With rVV10, we obtain for MoSbBi (space group I4/mmm) (+1.5% biaxial strain in the (001) plane, other dimensions held) a calculated band-gap energy of 0.00 eV.
Calculations on ordered Sn0.5Ge0.5 (space group C2/m) with DFT-HSE06 yield a calculated band-gap energy of 0.00 eV.
With DSH, we obtain for ordered AlP0.25As0.5Sb0.25 (space group P-42m) (+2.4% uniaxial strain along [110]) a calculated band-gap energy of 1.20 eV.
Calculations on KMgCuS2 (potassium magnesium copper sulfide) (space group P2/c) with r²SCAN+D3(BJ)-ATM yield a calculated band-gap energy of 2.79 eV.
With DFT-HSE06, we obtain for RbGaC2O6 (space group R-3) a calculated band-gap energy of 5.84 eV.
With HSE06+D3, we obtain for CuC2N3 (space group Cmcm) (+1% biaxial strain in the (001) plane) a calculated band-gap energy of 3.94 eV.
Calculations on InGeS (space group R-3m) with DFT (LDA) (remark: doubtful: the gap is so narrow that the bands may be crossed or inverted) yield a calculated band-gap energy of 0.11 eV.
With DFT-HSE06, we obtain for ordered YTlS0.5Se1.5 (space group P3m1) a calculated band-gap energy of 1.83 eV.
Calculations on the Pd-Au-In compound PdAu2In (space group P4/mmm) with SCAN yield a calculated band-gap energy of 0.00 eV.
With GW (G₀W₀@r²SCAN), we obtain for Bi4S3OCl4 (space group P3m1) a calculated band-gap energy of 2.51 eV.
Calculations on the Sc-Pd-Zn compound Sc2Pd2Zn (space group C2/m) with DFT-HSE06 yield a calculated band-gap energy of 0.00 eV.
With DFT (LDA), we obtain for ordered Al1.5In0.5SSe2 (space group P1) a calculated band-gap energy of 1.72 eV.
Calculations on Ba2CaPbSe4 (barium calcium lead selenide) (space group P2/m) (on the lattice of Ba2CaPbTe4) with RS-DDH yield a calculated band-gap energy of 3.03 eV.
With rVV10, we obtain for BiYO3 (bismuth yttrium oxide) (space group R-3) a calculated band-gap energy of 2.23 eV. Measurements on BiYO3 (defective fluorite-type cubic, Fm-3m) find a smallest direct gap of 3.6 eV (film, spectroscopic ellipsometry and optical transmission).
With DFT (LDA), we obtain for HgBr2 (space group Cmc21) (remark: doubtful: it relaxed to a cell whose proportions differ from the given one's by over 8%) a calculated band-gap energy of 1.38 eV. Measurements on it find a band gap of 3.5 eV.
Calculations on ordered BeSiAs0.5P1.5 (space group C2) with DFT-PBEsol yield a calculated band-gap energy of 0.84 eV.
With TASK, we obtain for the Nb-Fe compound Nb5Fe (space group P4/mmm) (+0.8% biaxial strain in the (001) plane) a calculated band-gap energy of 0.00 eV.
Calculations on CaMnF6 (calcium manganese fluoride) (space group R-3) (-4.5% uniaxial strain along [0001], other dimensions held) with HISS yield a calculated band-gap energy of 6.90 eV.
With DFT-HSE06, we obtain for K3MgCoBiO6 (space group C2) a calculated band-gap energy of 2.41 eV.
With DFT-HSE06, we obtain for the Nb-Cu-Au-Zn compound Nb3CuAu2Zn6 (space group Cmmm) (-3.6% uniaxial strain along [010]) a calculated band-gap energy of 0.00 eV.
Calculations on CdZnTe2 (space group P-4m2) with DFT-r2SCAN yield a calculated band-gap energy of 1.34 eV.
Calculations on ordered In0.5Al0.5Sb (space group P-4m2) (at 2 GPa) with M06-SX yield a calculated band-gap energy of 1.49 eV.
Calculations on KGeAs (space group P3m1) with DFT-HSE06 yield a calculated band-gap energy of 0.73 eV.
Calculations on CuAu-ordered Ga0.5Al0.5As (-2.25% biaxial strain in the (100) plane) with DFT-PBEsol yield a calculated band-gap energy of 0.78 eV.
Calculations on ordered Ge0.125Si0.875 (space group P-4m2) (-4.5% uniaxial strain along [001], other dimensions held) with WC yield a calculated band-gap energy of 0.00 eV.
With DFT-r2SCAN, we obtain for CsLi2As (cesium lithium arsenide) (space group R-3m) a calculated band-gap energy of 0.85 eV.
Calculations on InB4PSb4 (space group I-4) with GW (G₀W₀@HSE06) yield a calculated band-gap energy of 1.38 eV.
With DFT-PBEsol, we obtain for V2S3 (vanadium sulfide) (space group R-3c) (at 6 GPa) a calculated band-gap energy of 0.00 eV.
With DFT-PBEsol, we obtain for ordered Mo0.25W0.75Se3 (space group R-3) a calculated band-gap energy of 0.00 eV.
Calculations on PdNiBi (space group P-62m) with DFT-HSE06 yield a calculated band-gap energy of 0.00 eV.
Calculations on CsAcS2 (cesium actinium sulfide) (space group P6_3/mmc) with DD-r²SCANH yield a calculated band-gap energy of 4.58 eV.
Calculations on TlInS (thallium indium sulfide) (space group Cmcm) (-1.6% biaxial strain in the (001) plane) with MVS yield a calculated band-gap energy of 0.00 eV.